We ran MACE-MPA-0 (machine-learned potential) on Li2BaCaAs2 (lithium barium calcium arsenide) (space group No. 164) and found that its elastic constant C44 is 28.77 GPa, its Poisson's ratio (Hill average) is 0.231, its longitudinal speed of sound in a polycrystal is 4.395 km/s, its transverse speed of sound in a polycrystal is 2.599 km/s and its elastic Debye temperature is 298.6 K.
We ran r2SCAN on BaMg2P2 (space group I4/mmm) and found that its elastic constant C33 is 80.82 GPa, its elastic constant C44 is 13.21 GPa, its Poisson's ratio (Hill average) is 0.275, its longitudinal speed of sound in a polycrystal is 4.933 km/s, its transverse speed of sound in a polycrystal is 2.749 km/s and its elastic Debye temperature is 315.7 K.
When HfGeO4 (space group I-4m2) (on the lattice of HfSnO4) is calculated with r2SCAN, the mean distance to the nearest neighbour is 2.005 Å and the mean distance from the Ge site to its 6 nearest neighbours is 2.008 Å.
We ran r2SCAN on NiAlF6 (nickel aluminum fluoride) (space group No. 12) and found that its magnetic moment is 0.12 μB per atom.
We ran PBEsol on intermetallic Rh2In2Sn (space group No. 164) (+3% (0001) biaxial strain) and found that its lowest optical phonon at the zone centre (negative if imaginary) is 90.08 cm⁻¹.
We ran PBEsol on Hf2OS (space group No. 194) and found that its formation energy is -1.82 eV per atom.
When InGa3P4 (space group R3m) (on the lattice of InGa3As4) is calculated with TPSS, the computed smallest direct gap is 0.547 eV.
We ran PET-MAD-S 1.6 (machine-learned potential) on GaAl3P2Sb2 (space group P-4m2) and found that its volume is 24.5 Å³ per atom.
When In5Ga2P7 (space group R3m) is calculated with PBE0, the computed smallest direct gap is 2.083 eV.
When Mg2Cd3Te5 (magnesium cadmium telluride) (space group No. 160) is calculated with LAK, the computed smallest direct gap is 1.831 eV. Experimentally, Cd0.6Mg0.4Te (alloy, F-43m) has a band gap of 2.35 eV (film, 5 K).
We ran HSE06 on RbKAuP (rubidium potassium gold phosphide) (space group No. 40) and found that its electron effective mass is 0.35 electron masses.
We ran PBEsol on intermetallic Ag2CuAl (space group No. 99) and found that its bulk modulus is 125 GPa.
We ran rev-vdW-DF2 on SrGe2Te3 (space group No. 164) and found that its elastic constant C13 is 32.76 GPa, its elastic constant C33 is 74.76 GPa, its elastic constant C44 is 45.35 GPa, its Poisson's ratio (Hill average) is 0.223, its longitudinal speed of sound in a polycrystal is 3.930 km/s and its transverse speed of sound in a polycrystal is 2.347 km/s.
We ran PET-OMat-S (machine-learned potential) on LaZr3 (space group P4/mmm) and found that its lowest optical phonon at the zone centre (negative if imaginary) is 61.77 cm⁻¹.
We ran r²SCAN+rVV10 on C15 LaRh2 (space group Fd-3m) and found that its volume is 18.4 Å³ per atom. In experiments on it, the volume is 18.63 Å³/atom (diffraction).
We ran LDA on In4Se5S (space group No. 8) ([010] axis strained by +2.4%, remaining dimensions unchanged) and found that its energy relative to the unstrained cell is 4.494 meV/atom and its uniaxial stress, positive in tension is 2.418 GPa.
We ran PET-OMat-S (machine-learned potential) on SnB2TiS6 (space group No. 148) (+1% (0001) biaxial strain) and found that its lowest optical phonon at the zone centre (negative if imaginary) is 39.27 cm⁻¹.
We ran r2SCAN on Cr2TiNbHf2N6 (space group C2) and found that its formation energy is -1.38 eV per atom.
We ran RPA@r²SCAN on CdCu (space group P-6m2) and found that its formation energy is 0.07 eV per atom.
We ran PBEsol on WRu3Ge4 (tungsten ruthenium germanide) (space group No. 146) and found that its computed band gap is 0.00 eV.
When In3AlAs2Sb2 (space group No. 35) (-0.5% strain applied along the [010] axis) is calculated with HSE06, the lattice constant a is 8.776 Å, the lattice constant b is 8.777 Å, the lattice constant c is 6.243 Å, the density is 5.282 g/cm³, the mean distance to the nearest neighbour is 2.612 Å and the shortest distance from As to its first shell of neighbours is 2.518 Å.
When AlVO4 (aluminum vanadium oxide) (space group No. 216) (+2% (001) biaxial strain) is calculated with r2SCAN, the energy relative to the unstrained cell is 3.967 meV/atom and the mean in-plane stress, positive in tension is 1.525 GPa.
When V3B4 (vanadium boride) (space group No. 71) (constrained to the Mo3B4 lattice) is calculated with PBEsol, the lowest optical phonon at the zone centre (negative if imaginary) is 210.1 cm⁻¹.
When β-GaS (space group P63/mmc) (+3% uniaxial strain along [11-20]) is calculated with HSE06+D3, the computed smallest direct gap is 2.486 eV, the energy relative to the unstrained cell is 6.289 meV/atom and the uniaxial stress, positive in tension is 2.947 GPa. In experiments on unstrained GaS (P63/mmc), the smallest direct gap is 2.92 eV (modulated reflectance at room temperature).